Simulation summary

Zn3WN4 in Pmn21 by hybrid DFT (HSE06) => calculated min. direct gap 4.08 eV, calculated band gap with SOC 3.85 eV [lab value: band gap 4.0 eV (powder, diffuse reflectance)]
SrO2 in I4/mmm by hybrid DFT (HSE06) => calculated min. direct gap 4.67 eV, calculated band gap with SOC 4.65 eV
NdB3O6 in C2/c by hybrid DFT (HSE06) (remark: 4f levels left out) => calculated min. direct gap 7.45 eV, calculated band gap with SOC 7.37 eV
wurtzite-stannite Cu2CdGeS4 in Pmn21 by DFT (r2SCAN) => calculated min. direct gap 0.81 eV [lab value: band gap 2.04 eV (powder, external quantum efficiency edge)]
ScSbS3 in Pnma by hybrid DFT (HSE06) => calculated min. direct gap 2.19 eV
Ag2Ga2SeS3 in C2 by hybrid DFT (HSE06) => calculated min. direct gap 2.01 eV, crystallographic density D_x 4.88 g/cm3, decomposition energy (negative if stable) 4 meV per atom
tetragonal LaOF by hybrid DFT (HSE06) => calculated min. direct gap 6.45 eV, calculated band gap with SOC 6.36 eV
Ba2WO5 in Pnma by hybrid DFT (HSE06) => calculated min. direct gap 4.42 eV, crystallographic density D_x 7.28 g/cm3, decomposition energy (negative if stable) -21 meV per atom [lab value: band gap 3.9 eV (powder, UV-vis diffuse reflectance)]